{"formula": "orthorhombic Sn2PbCaO6", "sg": "Amm2, #38", "case": "at 4 GPa", "xc": "DFT-PBE", "calculated smallest direct gap [eV]": 2.504}
{"formula": "tetragonal ZrSi5N8", "sg": "I-4, #82", "xc": "PBE0@PBE", "calculated smallest direct gap [eV]": 5.344}
{"formula": "rhombohedral AsSbSTe2", "sg": "R3m, #160", "xc": "DFT-r2SCAN", "calculated smallest direct gap [eV]": 0.401}
{"formula": "monoclinic HfO2", "xc": "GW (G0W0 from PBE)", "calculated smallest direct gap [eV]": 5.736, "measured": "smallest direct gap 5.61 eV (monoclinic, powder, 300 K, diffuse reflectance)"}
{"formula": "orthorhombic NbLaPb2O6", "sg": "Pmm2, #25", "case": "uniaxial [001] strain of -1%", "xc": "DFT-PBEsol", "calculated smallest direct gap [eV]": 1.992}
{"formula": "rhombohedral Ga2CS", "sg": "R3m, #160", "case": "uniaxial [0001] strain of -2%", "xc": "HSE06@PBE", "calculated smallest direct gap [eV]": 2.109}
{"formula": "trigonal InSc2N3", "sg": "P-3m1, #164", "xc": "DFT-r2SCAN", "calculated smallest direct gap [eV]": 1.916}
{"formula": "ScPbAsI2", "sg": "P-6m2", "xc": "r2SCAN+rVV10", "calculated smallest direct gap [eV]": 1.211}